Simulation summary

1. Cs2PdF3I [Amm2]: PBEsol average volume per atom 25.7 A^3/atom
2. ZrTaVMoS8 [Pmm2]: r²SCAN+D3(BJ) average volume per atom 19.3 A^3/atom
3. C6H2Br4 [P21/c]: PET-MAD-S 1.6+D3(BJ) (machine-learned potential) average volume per atom 18.0 A^3/atom
4. Zn7HgSe7Te [P3m1], -2% uniaxial strain along [0001]: r2SCAN average volume per atom 24.0 A^3/atom
5. ZnN [F-43m]: vdW-DF3-opt2 average volume per atom 11.7 A^3/atom
6. 1T-niobium diselenide [P-3m1], -2.4% uniaxial strain along [11-20]: optB88-vdW average volume per atom 22.3 A^3/atom [expt.: unstrained NbSe2 (P-6m2): volume 22.24 Å³/atom (diffraction)]
7. NpI3 (neptunium triiodide) [P63/m]: PBEsol average volume per atom 35.8 A^3/atom
8. Ni5SnP [P4/mmm]: PBEsol average volume per atom 12.0 A^3/atom
9. MnFeGe2 [P4/mmm], -2.25% biaxial strain in the (100) plane: PBEsol average volume per atom 11.7 A^3/atom
10. GeCN2 [P63/mmc]: PBEsol average volume per atom 13.2 A^3/atom
11. Ta3Rh3Cu4 [P3m1]: r2SCAN average volume per atom 14.5 A^3/atom
12. Ru2Al3 [I4/mmm], at 5 GPa: BEEF-vdW average volume per atom 13.5 A^3/atom
13. mitrofanovite Pt3Te4 [R-3m], at 0.5 GPa: MACE-MPA-0 (machine-learned potential) average volume per atom 24.8 A^3/atom [expt.: Pt3Te4 (R-3m) at ambient pressure: volume 23.21 Å³/atom (diffraction)]
14. Mg2AlSi2 [Immm], -0.8% uniaxial strain along [010]: r²SCAN+D3(BJ) average volume per atom 17.5 A^3/atom
15. Au2AgSn4 [R-3m]: r2SCAN average volume per atom 24.0 A^3/atom
16. Ti8Fe6IrPt [I4/mmm], -1% biaxial strain in the (110) plane: r2SCAN average volume per atom 13.2 A^3/atom
17. ordered InP0.5Sb0.5 [P-4m2], at 3 GPa: MACE-MPA-0 (machine-learned potential) average volume per atom 23.9 A^3/atom
18. Mg2SiGeP2As2 [P1], P1 order with 50% unlike pairs: PET-OMat-S+D3(BJ) (machine-learned potential) average volume per atom 22.4 A^3/atom
19. Ga4Bi3N [Pm-3m]: BEEF-vdW average volume per atom 24.9 A^3/atom
20. RuAl2B2 [P4/mbm]: r2SCAN average volume per atom 10.3 A^3/atom
21. C17H13F3O5S [P-1]: rVV10 average volume per atom 10.1 A^3/atom [expt.: volume 10.85 Å³/atom (273 K, diffraction)]
22. La4GePTe2 [Imma], Imma order with 46% unlike pairs: MACE-MPA-0 (machine-learned potential) average volume per atom 31.8 A^3/atom
23. Be3Zn4S5Se2 [R3m]: HSE06 average volume per atom 18.4 A^3/atom
24. Nb5Ni2 [I4/mmm]: HSE06 average volume per atom 15.8 A^3/atom